[DFT-LDA] ZrFeAs [P-62m, no. 189]: V/N = 14 Å^3/atom
[r2SCAN+rVV10] C2H7N [P21/c]: V/N = 7 Å^3/atom; vs lab value: volume 7.98 Å³/atom (150 K, diffraction)